evGW0 predicts that As2 O7 Sn1 in P2₁/c, No. 14 has a theoretical band gap of 6.25 eV.
r2SCAN predicts that O3 Sc1 V1 in Ibca, No. 73 has a mass per unit volume of 4.31 g cm⁻³, an E_compound − E_competing phases of 25 meV/atom and a cohesive energy (E_coh) of 6.66 eV/atom.
r2SCAN gives O12 Re3 Ru2 in Cmm2, No. 35 an atomic volume of 10.8 A^3/atom.
HSE06 gives chalcopyrite magnesium silicon nitride a theoretical smallest valence-to-conduction band separation at the same k-point of 4.96 eV. Experiment gives MgSiN2 (Pna21) a smallest direct gap of 6.35 eV (film, optical transmittance).